Computed values

| crystal | space group | system | measured | theory | remark | result |
|---|---|---|---|---|---|---|
| Ag1 Co1 Cu2 | Pmm2 | +1.6% uniaxial strain along [001] | - | PBEsol | doubtful | uniaxial stress, positive in tension 2.034 GPa |
| Al2 As1 P1 | R3m | +1% biaxial strain in the (11-20) plane | - | PBEsol | - | energy relative to the unstrained cell 2.098 meV/atom; mean in-plane stress, positive in tension 1.586 GPa |
| O6 Rb1 W2 | Fm-3m | - | - | PET-OMAD-S (machine-learned potential) | - | lowest optical phonon at the zone centre (negative if imaginary) 164.6 cm⁻¹ |
| Ge1 Ni6 Si1 | P4/mmm | -1% biaxial strain in the (001) plane | - | PBE | - | volume 11 Å³ per atom |
| Ag3 Ni3 Sb2 | P4mm | - | - | MACE-MPA-0 (machine-learned potential) | without LO-TO splitting | top optical phonon 180 cm⁻¹ |
| C1 Ge3 Ru4 | R3 | - | - | r2SCAN | doubtful: it includes the strain energy of another functional's geometry | energy of formation 0.0 eV per atom |
| 2H-SiC | P6_3mc | started as wurtzite | volume 10.34 Å³/atom (diffraction) | PET-OMat-S (machine-learned potential) | - | volume 11 Å³ per atom |
| Ge5 S1 Te4 | I4/mmm | - | - | PET-OMAD-S (machine-learned potential) | - | volume 24 Å³ per atom |